(10-10)-oriented MgCdZnSe<sub>3</sub> surface (P6<sub>3</sub>mc, #186), film 10.8 angstroms in thickness / HSE06 hybrid DFT / calculated direct gap E<sub>g</sub>,dir 2.501 eV
Mg<sub>4</sub>Ag<sub>3</sub>In (P4/mmm, #123), neutral vacancy on the In sublattice, 64-atom supercell, referenced to the pure elements / HSE06 hybrid DFT (remark: doubtful: it includes the strain energy of another functional's geometry) / ΔE<sub>f</sub> 0.3 eV
CoC<sub>6</sub>N<sub>6</sub>H<sub>3</sub> (P-31m, #162), neutral vacancy on the H sublattice, 32-atom supercell, referenced to the pure elements / HSE06 hybrid DFT (remark: doubtful: it includes the strain energy of another functional's geometry) / ΔE<sub>f</sub> 4.3 eV
Ca<sub>3</sub>RhZn<sub>3</sub> (P-1, #2), neutral vacancy on the Zn sublattice (7-fold site), 28 atoms/cell / DFT (PBEsol) / D(E) averaged from about 0.4 eV below to about 0.4 eV above E<sub>F</sub> 0.607 states/eV per atom
WCo<sub>5</sub>Pt<sub>6</sub> (Cmmm, #65) / HSE06 hybrid DFT (remark: doubtful: it includes the strain energy of another functional's geometry) / ΔH<sub>f</sub> -0.4 eV/atom
(100)-oriented MgMnP surface (P4/nmm, #129), film 5.6 angstroms in thickness / DFT (PBEsol) / D(E) averaged from about 0.2 eV below to about 0.2 eV above E<sub>F</sub> 0.595 states/eV per atom / spin polarization near the Fermi level -8.09 % / largest local magnetic moment (spin contribution) 2.182 Bohr magnetons
AcLaTl<sub>2</sub>TeSe<sub>3</sub> (Pm, #6) / DFT (PBEsol) / ΔH<sub>f</sub> -1.3 eV/atom
Ru<sub>9</sub>Ir (P-6m2, #187) / MACE-MPA-0 (machine-learned potential) / bulk modulus B 362 GPa
SrPt<sub>2</sub>GaGe (P4/nmm, #129), neutral native Ga interstitial, 30 atoms/cell / DFT (PBEsol) / D(E) averaged from about 0.4 eV below to about 0.4 eV above E<sub>F</sub> 0.455 states/eV per atom
W<sub>2</sub>STe<sub>3</sub> (P-3m1, #164), Nb-on-W substitution (next to 6 Te), 25% Nb-doped / HSE06 hybrid DFT (remark: doubtful: a hybrid seldom loses a moment, so this one has probably kept a false state from its start) / calculated electronic gap between occupied and empty levels 0.000 eV / net spin magnetic moment per cell 0.129 Bohr magnetons / largest local magnetic moment (spin contribution) 0.095 Bohr magnetons
(001)-oriented Ba<sub>2</sub>Pb surface (Pnma, #62), film 10.6 angstroms in thickness / r2SCAN+rVV10 / workfunction 2.3 eV
(11-20)-oriented NaCd<sub>4</sub>P<sub>3</sub> surface (R-3m, #166), film 6.5 angstroms in thickness / HSE06 hybrid DFT / calculated band gap 0.7 eV; vs experiment: NaCd4P3 (R-3m): band gap = 1.0 eV (nanostructure, diffuse reflectance)
Zr2Ni2Au (P4/mbm), W substituting for Zr, 1 in 12 / rMS-RPBEl (remark: doubtful: it includes the strain energy of another functional's geometry) / ΔE<sub>sub</sub> 2.1 eV
BeO (P4<sub>2</sub>/mnm, #136), As-on-Be substitution, sublattice concentration 1/16 / HSE06 hybrid DFT / ΔE<sub>sub</sub> 9.7 eV
Cd<sub>3</sub>Hg<sub>3</sub>S<sub>5</sub>Te (P3m1, #156), Al-on-Hg substitution (site 3 of 3), sublattice concentration 1/9 / r2SCAN meta-GGA / a-axis length 4.257 Å / lattice parameter c 20.65 Å / average distance from the dopant site to its 4 nearest neighbors 2.302 Å / lattice volume change on a per-atom basis -0.649 %
Ba2BiSbO6 (R-3) / evGW0@r2SCAN / calculated band gap 3.2 eV
WHg2TlF6 (Immm) / PET-MAD-S 1.6 (machine-learned potential) / V/N 22 Å³ per atom
HfB<sub>2</sub> (P-3m1, #164), Sn-on-Hf substitution, sublattice concentration 1/18 / r2SCAN+SOC / D(E) averaged from about 0.4 eV below to about 0.4 eV above E<sub>F</sub> 0.110 states/eV per atom
(100)-oriented Ca<sub>3</sub>N<sub>2</sub> surface (C2/m, #12), film 19.4 angstroms in thickness / HSE12s / calculated band gap 1.1 eV; vs experiment: bulk Ca3N2 (α, anti-bixbyite, Ia-3): band gap = 1.55 eV
CoAu2CuSn4 (P2/m) / HSE06 hybrid DFT / D(E) averaged from about 0.4 eV below to about 0.4 eV above E<sub>F</sub> 0.350 states/eV per atom
KTcCl3 (Cc), S substituting for Cl (site 1 of 6), 1 in 24 / DFT-LDA (remark: doubtful: it includes the strain energy of another functional's geometry) / ΔE<sub>sub</sub> 0.7 eV
K<sub>4</sub>InCl<sub>5</sub> (I4/m, #87) / PET-OMAD-S (machine-learned potential) / bulk modulus B 19 GPa
LaAuO<sub>3</sub> (P2<sub>1</sub>/m, #11) / BEEF-vdW (remark: doubtful) / average electron effective mass 2.36 m₀
SrEuMg<sub>2</sub>Bi<sub>4</sub> (Cmcm, #63) / DFT (PBEsol) / V/N 30 Å³ per atom
(100)-oriented SrRuGe<sub>3</sub> surface (I4mm, #107), film 11.1 angstroms in thickness / r2SCAN meta-GGA / average nearest-neighbor distance 2.586 Å / separation of the film's two opposite outermost atomic planes 9.081 Å / shortest interatomic contact 2.380 Å
In<sub>6</sub>AsSb<sub>5</sub> (P4mm, #99), neutral vacancy on the In sublattice (next to 2 In and 4 Sb), 24 atoms/cell / DFT (PBEsol) / D(E) averaged from about 0.4 eV below to about 0.4 eV above E<sub>F</sub> 0.412 states/eV per atom
V<sub>6</sub>WGe (Pm-3, #200), neutral Ge-on-vanadium antisite, 32-atom supercell, referenced to the pure elements / r2SCAN+SOC / ΔE<sub>f</sub> 0.6 eV
hexagonal CsVCl3 (P63/mmc) / HISS (remark: not the ground state) / magnetic moment per atom 0.6 Bohr magnetons per atom
LaCrP<sub>2</sub>O<sub>8</sub> (P-3, #147), Sn-on-P substitution, sublattice concentration 1/6 / TASK / net spin magnetic moment per cell 7.999 Bohr magnetons / largest local magnetic moment (spin contribution) 2.790 Bohr magnetons
Ge<sub>3</sub>SiO<sub>8</sub> (P2/m, #10) / MACE-MPA-0+D3(BJ) (machine-learned potential) / V/N 9 Å³ per atom
(101)-oriented Ag<sub>9</sub>Cu surface (P4/mmm, #123), film 11.3 angstroms in thickness / r2SCAN meta-GGA (remark: doubtful) / workfunction 4.2 eV
Fr<sub>2</sub>AsOF<sub>5</sub> (I4mm, #107) / DFT (PBEsol) (remark: without LO-TO splitting) / top zone-centre optical mode 840 1/cm